DFT results

HSE06 hybrid DFT predicts that selenium at the silicon position (Se_Si) (site 2 of 2) in α-SrSiO₃ (substituted fraction x = 1/6) has a calculated widest gap near the Fermi level of 3.975 eV and a calculated gap between filled and empty levels of 3.975 eV.
r2SCAN meta-GGA gives MgZn2O3 (space group I4/mmm) a calculated widest gap near the Fermi level of 2.270 eV and a calculated gap between filled and empty levels of 2.270 eV. In experiments on MgZn2O3 (alloy, P63mc), the band gap is 3.99 eV (film, optical transmission).
DD-r2SCANH gives cadmium at the titanium position (Cd_Ti) in LiNbO3-type ZnTiO₃ (space group R3c) (substituted fraction x = 1/8) a calculated widest gap near the Fermi level of 3.098 eV, a calculated gap between filled and empty levels of 1.651 eV, a net spin moment of the cell of 2 μB and a largest spin moment on one atom of 0.493 μB. When undoped ZnTiO3 (R-3) is measured, the band gap is 3.06 eV.
DD-RSH-CAM gives Pb7S5Se2 (space group I4/mmm) a calculated widest gap near the Fermi level of 0.579 eV and a calculated gap between filled and empty levels of 0.579 eV.
HSE06 hybrid DFT predicts that Bi substituting for Te in Cd3HgTe4 (space group I-42m) (1 in 16) (remark: doubtful) has a calculated widest gap near the Fermi level of 0.472 eV and a net spin moment of the cell of 1 μB. In experiments on Cd0.75Hg0.25Te (alloy, F-43m), the optical gap is 1.03 eV (film, electrodeposited, annealed at 300 C, optical absorption).
DFT (PBEsol) predicts that a neutral tin-on-germanium antisite defect (Sn_Ge) in orthorhombic SnGe₂SiO₈ (space group Cmmm) (supercell of 24 atoms) has a calculated widest gap near the Fermi level of 2.009 eV and a calculated gap between filled and empty levels of 2.009 eV.
HSE06 hybrid DFT gives triclinic CsGeBrI₂ (space group P1) a calculated widest gap near the Fermi level of 1.464 eV and a calculated gap between filled and empty levels of 1.464 eV.
HISS predicts that a neutral sulfur-on-selenium antisite defect (S_Se) in tetragonal K₂Li₂SSe (space group P4mm) (supercell of 24 atoms) has a calculated widest gap near the Fermi level of 4.273 eV and a calculated gap between filled and empty levels of 4.273 eV.
HSE06+D3(BJ) gives rhombohedral Te₄O₉ (space group R3̄) a calculated widest gap near the Fermi level of 3.573 eV and a calculated gap between filled and empty levels of 3.573 eV.
HSE06 hybrid DFT gives Na substituting for Zn in wurtzite ZnO (space group P63mc) (1 in 18) a calculated widest gap near the Fermi level of 2.553 eV and a calculated gap between filled and empty levels of 0.000 eV. Experiment gives undoped ZnO (P63mc) a band gap of 3.2 eV (300 K).
HSE06 hybrid DFT gives beryllium at the silicon position (Be_Si) in chalcopyrite ZnSiAs₂ (space group I4̄2d) (substituted fraction x = 1/8) a calculated widest gap near the Fermi level of 1.701 eV and a calculated gap between filled and empty levels of 0.000 eV. In the lab, undoped ZnSiAs2 (I-42d) shows a band gap of 1.74 eV (experimental pseudodirect gap quoted from Landolt-Börnstein).
r2SCAN meta-GGA predicts that a neutral barium vacancy (V_Ba) (9-fold site) in rhombohedral Ba₃SeO₆ (space group R3̄) (supercell of 30 atoms) has a calculated widest gap near the Fermi level of 3.121 eV and a calculated gap between filled and empty levels of 0.000 eV.
r2SCAN meta-GGA gives Rb substituting for Cs in CsAlTe3 (space group P21/c) (1 in 8) a calculated widest gap near the Fermi level of 1.626 eV and a calculated gap between filled and empty levels of 1.626 eV.
HSE06+D3(BJ) predicts that phosphorus at the tellurium position (P_Te) (site 1 of 2) in monoclinic Al₂Te₂BrI (space group Cm) (substituted fraction x = 1/12) has a calculated widest gap near the Fermi level of 2.546 eV and a calculated gap between filled and empty levels of 0.000 eV.
Hartree-Fock predicts that a neutral H interstitial in CaCoOS (space group Cmc21) (32-atom cell) has a calculated widest gap near the Fermi level of 9.655 eV and a calculated gap between filled and empty levels of 9.655 eV.
mTASK gives tetragonal BaSrAg₂Te₂F₂ (space group P4mm) a calculated widest gap near the Fermi level of 2.978 eV and a calculated gap between filled and empty levels of 2.978 eV.